Calculated properties

TaNbS<sub>5</sub> (space group I4mm, No. 107)
functional: LDA
remark: doubtful: it includes the strain energy of another functional's geometry
E<sub>f</sub>: -0.53 eV/atom

ordered SnS<sub>0.6</sub>Se<sub>1.4</sub> (space group Cm, No. 8)
functional: PET-OMAD-S+D3(BJ) (machine-learned potential)
E<sub>f</sub>: -0.43 eV/atom

Hf<sub>4</sub>S<sub>3</sub>Se<sub>3</sub>Te<sub>2</sub> (space group Pm, No. 6)
functional: TPSS
remark: doubtful: it includes the strain energy of another functional's geometry
E<sub>f</sub>: -1.31 eV/atom

LaFeO3 (space group P3m1)
functional: PBEsol
E<sub>f</sub>: -2.13 eV/atom
experiment: LaFeO3 (Pnma): formation enthalpy -1351 kJ/mol (compiled experimental thermochemistry)

matlockite-type BiOI
functional: r²SCAN+rVV10
remark: doubtful: it includes the strain energy of another functional's geometry
E<sub>f</sub>: -1.24 eV/atom

ordered Mg<sub>0.5</sub>Zn<sub>0.5</sub>O (space group Pm, No. 6)
functional: PBEsol
E<sub>f</sub>: -2.09 eV/atom

beta-TaNO
functional: AM05
E<sub>f</sub>: -2.10 eV/atom

HfTi<sub>2</sub>Ni<sub>2</sub>Si<sub>3</sub> (space group Pm, No. 6)
functional: LDA
remark: doubtful: it includes the strain energy of another functional's geometry
E<sub>f</sub>: -0.52 eV/atom